| compound | symmetry | case | method | remark | cell volume per atom [Å^3/atom] | measured |
|---|---|---|---|---|---|---|
| Ag4Cr3LiO8 | R-3m | - | PBE+U | - | 11.7 | - |
| Cd5Hg2SeTe6 | Imm2 | +1% isotropic strain within the (001) plane | GGA-PBE | - | 35.6 | - |
| MgZn6O7 | Imm2 | - | rigid-ion Morse (force field) | - | 11.7 | - |
| ordered Si0.5Sn0.5 | Cm | - | GGA-PBEsol | - | 26.7 | - |
| AlCe2O6Ru | P4/mmm | at 5 GPa | GGA-PBEsol | - | 10.9 | - |
| AlMg | R-3m | - | PET-OMat-S (machine-learned potential) | - | 19.4 | - |
| ordered Sn0.25Ge0.25Si0.5S2 | Pmmm | - | GGA-PBEsol | - | 19.2 | - |
| AgBr4Cu3 | P-43m | - | CHGNet 0.3.0+D3(BJ) (machine-learned potential) | doubtful: the cell may not be fully relaxed | 23.7 | - |
| Cu | Fm-3m | - | revPBE | - | 12.3 | volume 11.50 Å³/atom (diffraction) |
| CMo2NTi4 | P-3m1 | - | r²SCAN | - | 13.3 | - |
| GeNiPt | P63/mmc | - | PET-OMat-S (machine-learned potential) | - | 14.1 | - |
| PtTi2 | Immm | - | GGA-PBEsol | - | 16.1 | - |